First-principles data

PtAgIrAu3 (P4mm) was studied in LDA, where its V/N equals 15.8 Å³/atom.

Cr2In (I4/mmm) was studied in PET-OMat-S (machine-learned potential), where its V/N equals 14.8 Å³/atom.

Within GGA-PBE, Al$_{3}$NiRu (I4mm, tetragonal) is found to have a V/N of 13.4 Å³/atom.

Within PET-OMAD-S (machine-learned potential), CuPt-ordered In$_{0.5}$Al$_{0.5}$P is found to have a V/N of 22.8 Å³/atom.

Bi$_{4}$SeS$_{3}$I$_{4}$ (Pm, monoclinic) was studied in PET-MAD-S 1.6 (machine-learned potential), where its V/N equals 33.2 Å³/atom.

boron thiophosphate (I$\bar{4}$, tetragonal) was studied in LDA, where its V/N equals 17.8 Å³/atom. In experiments on BPS4 (I222), the volume is 22.15 Å³/atom (diffraction).

Within PET-OMat-S (machine-learned potential), Si$_{5}$C$_{3}$ (P$\bar{4}$3m, cubic) is found to have a V/N of 12.7 Å³/atom.

indium monosulfide (Fm$\bar{3}$m, cubic) was studied in LDA, where its V/N equals 21.3 Å³/atom. In experiments on InS (Pnnm), the volume is 23.29 Å³/atom (diffraction).

ordered Al$_{0.5}$Ga$_{0.5}$Cl$_{3}$ (C2, monoclinic) was studied in PBEsol+D3, where its V/N equals 21.6 Å³/atom.

Ag3Cu2AuIn2 (Pmm2) was studied in PET-OMat-S (machine-learned potential), where its V/N equals 18.1 Å³/atom.

Within optB88-vdW, Bi3SbS2Se4 (Cm) is found to have a V/N of 28.7 Å³/atom.

Na2CO3 (P63/mmc) was studied in MACE-MPA-0+D3(BJ) (machine-learned potential), where its V/N equals 12.5 Å³/atom. In the lab, Na2CO3 (C2/m) shows a volume of 11.39 Å³/atom (110 K, diffraction).